First-principles data

When K₂WCuF₆ (space group Fm-3m, #225) is calculated with GGA-PBE, the magnetization M is 0.00 μ_B/atom.
We ran PET-OMat-S+D3(BJ) (machine-learned potential) on a 2D sheet of GaSe and found that its lowest zone-centre optic mode frequency (negative when imaginary) is 52.96 1/cm.
We ran GGA-PBEsol on W₄Ag (space group I4/mmm, #139) and found that its mean density of states in a window of roughly ±0.2 eV centred on E_F is 0.919 states/eV per atom.
Experimentally, GeO2 (P42/mnm) has an optical gap of 5.35 eV (rutile, direct-allowed transition). When rutile GeO₂ is calculated with GW (G0W0@LDA), the calculated electronic band gap is 3.08 eV.
We ran PBE0 on Be₃MgO₄ (space group I-42m, #121) (ε_biax = -1.5% in the (100) plane) and found that its calculated electronic band gap is 8.55 eV.
We ran LAK on BaSnN₂C₂S₂Cl₂ (space group Pm, #6) (ε_biax = +1.6% in the (001) plane) and found that its calculated lowest direct bandgap is 3.323 eV.
When ScZnInO₄ (space group R3m, #160) is calculated with GGA-PBEsol, the average volume per atom is 12.5 Å^3/atom.
We ran GGA-PBE on Co₁₃Ga₆Al₇ (space group R-3, #148) and found that its max. atomic spin moment m_s is 0.690 μB.
We ran GGA-PBEsol on Ag₂InGaSe₄ (space group I-4, #82) (ε_biax = +2.4% in the (110) plane) and found that its strain energy is 7.483 meV atom⁻¹ and its average of the two in-plane principal stresses (tension taken as positive) is 2.000 GPa.
We ran HSE06@PBE on Zn₆MoWN₈ (space group Pm, #6) (ε_biax = +1% in the (010) plane) and found that its calculated electronic band gap is 3.67 eV.
Measurements on H2NiO2 (beta, brucite type, P-3m1) find an ordered moment of 2 μB (powder, for Ni, neutron diffraction). When H₂NiO₂ (space group P3m1, #156) is calculated with LDA (remark: not the ground state), the max. atomic spin moment m_s is 1.532 μB.
We ran r²SCAN on AlBiFe₂O₆ (space group R3, #146) (lattice fixed to that of TiBiFe₂O₆) and found that its max. atomic spin moment m_s is 3.977 μB.
We ran GGA-PBEsol on Sr₂ZrRuO₆ (space group C2/m, #12) ([100] axis strained uniaxially by +0.75%) and found that its magnetization M is 0.20 μ_B/atom.
When Zn₂SnGeO₆ (space group R3, #146) ([0001] axis strained uniaxially by -1%) is calculated with LDA, the m_h* (harmonic average over directions) is 2.314 mₑ, the strain energy is 0.712 meV atom⁻¹ and the σ (uniaxial, tension positive) is -1.935 GPa.
When Li₂BiAsF₁₂ (space group P-1, #2) (ε_biax = +0.8% in the (001) plane) is calculated with B3LYP, the calculated electronic band gap is 5.00 eV.
When Ca3AsCl3 (space group Pm-3m) is calculated with r²SCAN, the formation energy from the elements is -2.30 eV atom⁻¹.
We ran GGA-PBE on zircon-type TmVO₄ ([110] axis strained uniaxially by +1%) and found that its magnetization M is 0.33 μ_B/atom.
When GeSi3O8 (space group Cmmm) (+1.6% biaxial strain in the (001) plane) is calculated with GGA-PBE, the m_h* (harmonic average over directions) is 1.343 mₑ.
When LaCrSi₂O₇ (space group Cmme, #67) is calculated with PBE+U, the calculated band gap on the k-point mesh, which may exceed the true gap (0 if below 0.1 eV) is 1.10 eV.
When CoCu2Al2 (space group R3m) is calculated with PET-OMat-S (machine-learned potential), the lowest zone-centre optic mode frequency (negative when imaginary) is 83.61 1/cm.
When a sheet of WMoS4 (+2% biaxial strain in its plane) is calculated with PET-OMat-S (machine-learned potential) (remark: without LO-TO splitting), the top zone-centre optical mode is 438 1/cm.
When AgCuCl₂ (space group P3m1, #156) (+3.6% biaxial strain in (0001), no Poisson relaxation) is calculated with MACE-MPA-0+D3(BJ) (machine-learned potential) (remark: without LO-TO splitting), the top zone-centre optical mode is 233 1/cm.
We ran SCAN on ordered Ge₀.₅Si₀.₅O₂ (space group Pmma, #51) and found that its CBM effective mass is 0.53 mₑ.
In experiments on GaAl2N3 (alloy, P63mc), the band gap is 4.87 eV (film, optical transmittance and reflectance). We ran GGA-PBE on GaAl₂N₃ (space group Cm, #8) (+3.6% biaxial strain in (001), no Poisson relaxation) and found that its calculated lowest direct bandgap is 2.576 eV.
As measured, RbCl (Fm-3m) has a highest zone-centre phonon of 118 cm⁻¹ (film, far-infrared transmission). When B1 RbCl (ε_biax = -3% in the (001) plane) is calculated with GGA-PBEsol (remark: without LO-TO splitting), the top zone-centre optical mode is 143 1/cm.
When ordered Cu₃Sn₀.₅Si₀.₅ (space group Pmm2, #25) is calculated with PET-OMAD-S (machine-learned potential), the average volume per atom is 12.7 Å^3/atom.
We ran GGA-PBEsol on Pr2S2Te (space group I4/mmm) (at 2 GPa) and found that its average volume per atom is 25.5 Å^3/atom.
We ran MACE-MPA-0+D3(BJ) (machine-learned potential) on LaAlH₆ (space group R-3m, #166) (ε_biax = +0.5% in the (0001) plane) (remark: without LO-TO splitting) and found that its top zone-centre optical mode is 1646 1/cm.
Measurements on CsCl (CsCl type, Pm-3m) at ambient pressure find a band gap of 8.3 eV (mostly low-temperature values). When rock-salt CsCl (external pressure of 4 GPa) is calculated with HSE06@PBE, the calculated lowest direct bandgap is 6.330 eV.
In experiments on BN (hexagonal (layered), P63/mmc), the smallest direct gap is 6.42 eV (film, 300 K, photocurrent excitation spectroscopy). We ran GGA-PBE on BN (space group Fmm2, #42) ([010] axis strained uniaxially by -2%) and found that its calculated lowest direct bandgap is 4.518 eV.
We ran HSE06 on ScBiAl₂O₆ (space group R3, #146) and found that its calculated electronic band gap is 4.13 eV.
We ran GGA-PBEsol on PtPdSi₂ (space group Pmn2₁, #31) and found that its average volume per atom is 14.7 Å^3/atom.